{"formula": "trigonal Sc2UO6", "sg": "P-31m, no. 162", "case": "temperature: 300", "xc": "r2SCAN meta-GGA", "largest principal value of the r2SCAN BTE lattice thermal conductivity tensor at 300 K [W/(m·K)]": 10.96, "directionally averaged lattice thermal conductivity κl at 300 K for a monoisotopic composition (Peierls–Boltzmann equation, r2SCAN) [W/(m·K)]": 10.05, "four-phonon (4ph) share of scattering among the phonons responsible for heat transport at 300 K from the Peierls–Boltzmann equation in r2SCAN [%]": 2.5, "phonon mean free path at 50% cumulative lattice thermal conductivity at 300 K (BTE, r2SCAN) [nm]": 40.1, "κL along a at 300 K (BTE, r2SCAN) [W/(m·K)]": 9.59, "κ_lat,b (300 K, BTE, r2SCAN) [W/(m·K)]": 9.59}
{"formula": "LiCu2AsS4", "sg": "I-42m", "xc": "r2SCAN meta-GGA", "largest principal value of the r2SCAN BTE lattice thermal conductivity tensor at 300 K [W/(m·K)]": 4.98}
{"formula": "chalcopyrite BeGeAs2", "xc": "r²SCAN+rVV10", "largest principal value of the r2SCAN BTE lattice thermal conductivity tensor at 300 K [W/(m·K)]": 47.66}
{"formula": "tetragonal ordered ZnTe0.5Se0.5", "sg": "I-42d, no. 122", "xc": "r2SCAN meta-GGA", "largest principal value of the r2SCAN BTE lattice thermal conductivity tensor at 300 K [W/(m·K)]": 11.14}
{"formula": "hexagonal ScAlCO", "sg": "P63mc, no. 186", "xc": "r2SCAN meta-GGA", "largest principal value of the r2SCAN BTE lattice thermal conductivity tensor at 300 K [W/(m·K)]": 27.74}
{"formula": "orthorhombic BaZnCl4", "sg": "Pbcn, no. 60", "xc": "r2SCAN meta-GGA", "largest principal value of the r2SCAN BTE lattice thermal conductivity tensor at 300 K [W/(m·K)]": 0.94}
{"formula": "CuZn2AlS4", "sg": "I-4", "case": "temperature: 300", "xc": "r2SCAN meta-GGA", "largest principal value of the r2SCAN BTE lattice thermal conductivity tensor at 300 K [W/(m·K)]": 12.13, "directionally averaged lattice thermal conductivity κl at 300 K for a monoisotopic composition (Peierls–Boltzmann equation, r2SCAN) [W/(m·K)]": 12.24, "four-phonon (4ph) share of scattering among the phonons responsible for heat transport at 300 K from the Peierls–Boltzmann equation in r2SCAN [%]": 13.6, "phonon mean free path at 50% cumulative lattice thermal conductivity at 300 K (BTE, r2SCAN) [nm]": 337.9, "κL along a at 300 K (BTE, r2SCAN) [W/(m·K)]": 12.08, "κ_lat,b (300 K, BTE, r2SCAN) [W/(m·K)]": 12.08}
{"formula": "monoclinic Cu2ZnSiSe2S2", "sg": "Pc, no. 7", "case": "temperature: 300", "xc": "r2SCAN meta-GGA", "largest principal value of the r2SCAN BTE lattice thermal conductivity tensor at 300 K [W/(m·K)]": 4.85, "directionally averaged lattice thermal conductivity κl at 300 K for a monoisotopic composition (Peierls–Boltzmann equation, r2SCAN) [W/(m·K)]": 4.66, "four-phonon (4ph) share of scattering among the phonons responsible for heat transport at 300 K from the Peierls–Boltzmann equation in r2SCAN [%]": 11.1, "phonon mean free path at 50% cumulative lattice thermal conductivity at 300 K (BTE, r2SCAN) [nm]": 172.8, "κL along a at 300 K (BTE, r2SCAN) [W/(m·K)]": 4.60, "κ_lat,b (300 K, BTE, r2SCAN) [W/(m·K)]": 4.53}
{"formula": "Ca5Ga2Sb6", "sg": "Pbam", "xc": "r²SCAN+rVV10", "largest principal value of the r2SCAN BTE lattice thermal conductivity tensor at 300 K [W/(m·K)]": 2.52}
{"formula": "orthorhombic BaCdO2", "sg": "Pnma, no. 62", "xc": "r2SCAN meta-GGA", "largest principal value of the r2SCAN BTE lattice thermal conductivity tensor at 300 K [W/(m·K)]": 4.01, "increase in κL from natural abundance to isotopically pure at 300 K in r2SCAN [%]": 0.6}
{"formula": "Mg2SnSiN4", "sg": "I-42m", "xc": "r2SCAN meta-GGA", "largest principal value of the r2SCAN BTE lattice thermal conductivity tensor at 300 K [W/(m·K)]": 53.05, "increase in κL from natural abundance to isotopically pure at 300 K in r2SCAN [%]": 12.0}
{"formula": "half-Heusler LaPdBi", "xc": "r2SCAN meta-GGA", "largest principal value of the r2SCAN BTE lattice thermal conductivity tensor at 300 K [W/(m·K)]": 2.66}
{"formula": "tetragonal ordered Mg0.2Zn0.8Te", "sg": "I-4, no. 82", "case": "temperature: 300", "xc": "r2SCAN meta-GGA", "largest principal value of the r2SCAN BTE lattice thermal conductivity tensor at 300 K [W/(m·K)]": 14.02, "directionally averaged lattice thermal conductivity κl at 300 K for a monoisotopic composition (Peierls–Boltzmann equation, r2SCAN) [W/(m·K)]": 14.19, "four-phonon (4ph) share of scattering among the phonons responsible for heat transport at 300 K from the Peierls–Boltzmann equation in r2SCAN [%]": 18.8, "phonon mean free path at 50% cumulative lattice thermal conductivity at 300 K (BTE, r2SCAN) [nm]": 499.9, "κL along a at 300 K (BTE, r2SCAN) [W/(m·K)]": 14.02, "κ_lat,b (300 K, BTE, r2SCAN) [W/(m·K)]": 14.02}
{"formula": "tetragonal CuGa5Se8", "sg": "P-42m, no. 111", "xc": "r2SCAN meta-GGA", "largest principal value of the r2SCAN BTE lattice thermal conductivity tensor at 300 K [W/(m·K)]": 7.32}
{"formula": "rhombohedral Y3ScO6", "sg": "R-3, no. 148", "xc": "r2SCAN meta-GGA", "largest principal value of the r2SCAN BTE lattice thermal conductivity tensor at 300 K [W/(m·K)]": 12.61}
{"formula": "Ga3AlSe4", "sg": "P63mc", "xc": "r²SCAN+rVV10", "largest principal value of the r2SCAN BTE lattice thermal conductivity tensor at 300 K [W/(m·K)]": 25.54}
{"formula": "hexagonal LaHBr2", "sg": "P63/mmc, no. 194", "xc": "r²SCAN+rVV10", "largest principal value of the r2SCAN BTE lattice thermal conductivity tensor at 300 K [W/(m·K)]": 8.90}
{"formula": "orthorhombic CdAsP", "sg": "I212121, no. 24", "xc": "r²SCAN+rVV10", "largest principal value of the r2SCAN BTE lattice thermal conductivity tensor at 300 K [W/(m·K)]": 6.13}
{"formula": "CuBe2GaTe4", "sg": "I-42m", "xc": "r²SCAN+rVV10", "largest principal value of the r2SCAN BTE lattice thermal conductivity tensor at 300 K [W/(m·K)]": 22.54}
{"formula": "tetragonal ordered LiIn0.5Al0.5Se2", "sg": "I-4, no. 82", "xc": "r²SCAN+rVV10", "largest principal value of the r2SCAN BTE lattice thermal conductivity tensor at 300 K [W/(m·K)]": 8.33}
{"formula": "tetragonal ordered CuIn0.5Al0.5Se2", "sg": "I-4, no. 82", "xc": "r2SCAN meta-GGA", "largest principal value of the r2SCAN BTE lattice thermal conductivity tensor at 300 K [W/(m·K)]": 5.28}
{"formula": "tetragonal La2O2Te", "sg": "I4/mmm, no. 139", "xc": "r2SCAN meta-GGA", "largest principal value of the r2SCAN BTE lattice thermal conductivity tensor at 300 K [W/(m·K)]": 9.60}
{"formula": "orthorhombic CrVO4", "sg": "Cmcm", "case": "temperature: 300", "xc": "r2SCAN meta-GGA", "remark": "without scattering by spins", "largest principal value of the r2SCAN BTE lattice thermal conductivity tensor at 300 K [W/(m·K)]": 28.62, "directionally averaged lattice thermal conductivity κl at 300 K for a monoisotopic composition (Peierls–Boltzmann equation, r2SCAN) [W/(m·K)]": 27.77, "κL along a at 300 K (BTE, r2SCAN) [W/(m·K)]": 28.62, "κ_lat,b (300 K, BTE, r2SCAN) [W/(m·K)]": 26.10, "lattice thermal conductivity κL in the c direction at 300 K from the phonon BTE with the r2SCAN functional [W/(m·K)]": 28.16}
{"formula": "γ-LiBO2", "xc": "r2SCAN meta-GGA", "largest principal value of the r2SCAN BTE lattice thermal conductivity tensor at 300 K [W/(m·K)]": 37.63}
{"formula": "CaFe2O4-type CaGa2O4", "xc": "r2SCAN meta-GGA", "largest principal value of the r2SCAN BTE lattice thermal conductivity tensor at 300 K [W/(m·K)]": 10.65, "increase in κL from natural abundance to isotopically pure at 300 K in r2SCAN [%]": 0.88}
{"formula": "monoclinic Sr2Cu2ZrS5", "sg": "C2/m, no. 12", "xc": "r²SCAN+rVV10", "largest principal value of the r2SCAN BTE lattice thermal conductivity tensor at 300 K [W/(m·K)]": 3.34}
{"formula": "Cu3Ga3SiSe8", "sg": "P-4", "xc": "r2SCAN meta-GGA", "largest principal value of the r2SCAN BTE lattice thermal conductivity tensor at 300 K [W/(m·K)]": 6.23}
{"formula": "zinc-blende BeSe", "xc": "r²SCAN+rVV10", "largest principal value of the r2SCAN BTE lattice thermal conductivity tensor at 300 K [W/(m·K)]": 105.47}
{"formula": "tetragonal AgMg2AlS4", "sg": "I-42m, no. 121", "xc": "r²SCAN+rVV10", "largest principal value of the r2SCAN BTE lattice thermal conductivity tensor at 300 K [W/(m·K)]": 3.79, "relative increase in κph at T = 300 K with all elements monoisotopic (r²SCAN including dispersion forces) [%]": 1.0}
{"formula": "orthorhombic CdBe2Se3", "sg": "Fdd2, no. 43", "xc": "r²SCAN+rVV10", "largest principal value of the r2SCAN BTE lattice thermal conductivity tensor at 300 K [W/(m·K)]": 6.85}
{"formula": "spinel ZnGa2O4", "sg": "Fd-3m", "case": "temperature: 300", "xc": "r2SCAN meta-GGA", "largest principal value of the r2SCAN BTE lattice thermal conductivity tensor at 300 K [W/(m·K)]": 23.68, "directionally averaged lattice thermal conductivity κl at 300 K for a monoisotopic composition (Peierls–Boltzmann equation, r2SCAN) [W/(m·K)]": 24.14, "four-phonon (4ph) share of scattering among the phonons responsible for heat transport at 300 K from the Peierls–Boltzmann equation in r2SCAN [%]": 4.3, "phonon mean free path at 50% cumulative lattice thermal conductivity at 300 K (BTE, r2SCAN) [nm]": 181.5, "κL along a at 300 K (BTE, r2SCAN) [W/(m·K)]": 23.68, "κ_lat,b (300 K, BTE, r2SCAN) [W/(m·K)]": 23.68, "experimental value": "thermal conductivity = 22.9 W/(m K) (single crystal, 295 K, 2-omega method)"}
{"formula": "chalcopyrite CuInSe2", "case": "temperature: 300", "xc": "r2SCAN meta-GGA", "remark": "without scattering by electrons", "largest principal value of the r2SCAN BTE lattice thermal conductivity tensor at 300 K [W/(m·K)]": 7.89, "directionally averaged lattice thermal conductivity κl at 300 K for a monoisotopic composition (Peierls–Boltzmann equation, r2SCAN) [W/(m·K)]": 7.69, "κL along a at 300 K (BTE, r2SCAN) [W/(m·K)]": 7.53, "κ_lat,b (300 K, BTE, r2SCAN) [W/(m·K)]": 7.53, "lattice thermal conductivity κL in the c direction at 300 K from the phonon BTE with the r2SCAN functional [W/(m·K)]": 7.89, "experimental value": "thermal conductivity = 3.7 W/(m K) (298 K), thermal conductivity = 0.086 W/(cm K) (273 K)"}